According to DFT-PBEsol, PbZnSe2 [P3m1] has a volume of 23.0 Å³/atom.
At the PW91 level, NiSb [Fm-3m] shows a volume of 18.2 Å³/atom. When NiSb (P63/mmc) is measured, the volume is 17.28 Å³/atom (diffraction).
At the DFT (LDA) level, MgZnO2 [P3m1] (-1.5% biaxial strain in the (0001) plane) shows a volume of 11.2 Å³/atom.
At the PBE+D3(BJ) level, Al4AsSb3 [P-43m] shows a volume of 27.5 Å³/atom.
According to DFT-PBE, wurtzite CdTe [P63mc] has a volume of 36.5 Å³/atom. In the lab, CdTe (F-43m) shows a volume of 34.01 Å³/atom (diffraction).
At the PET-MAD-S 1.6 (machine-learned potential) level, NaCaLaI6 [P312] shows a volume of 42.1 Å³/atom.
According to rev-vdW-DF2, ZnBi2Te4 [R-3m] has a volume of 31.5 Å³/atom.
According to DFT-PBE, ZrMoNiSi2 [I-4m2] has a volume of 15.4 Å³/atom.
According to DFT (LDA), PbSi4C7 [P-6] (at 1 GPa) has a volume of 13.0 Å³/atom.
According to DFT-PBEsol, PdSe [F-43m] has a volume of 22.0 Å³/atom. When PdSe (P42/mbc) is measured, the volume is 19.50 Å³/atom (153 K, diffraction).
At the DFT-PBEsol level, BaPbTi2O6 [P4/mmm] shows a volume of 12.3 Å³/atom.
According to r²SCAN+rVV10, SiGe2C [P3m1] has a volume of 16.1 Å³/atom.
According to PET-MAD-S 1.6 (machine-learned potential), GaInPSb [R3m] has a volume of 27.2 Å³/atom.
According to DFT-PBEsol, tungsten disulfide [P21/c] (-3% uniaxial strain along [001]) has a volume of 16.4 Å³/atom. In experiments on unstrained WS2 (R3m), the volume is 17.74 Å³/atom (diffraction).
At the PET-OMAD-S (machine-learned potential) level, Ta5TiN3 [Cm] shows a volume of 12.9 Å³/atom.
According to SevenNet-0 (machine-learned potential), NbTaMo2 [Fm-3m] (-3% biaxial strain in the (001) plane) has a volume of 16.7 Å³/atom.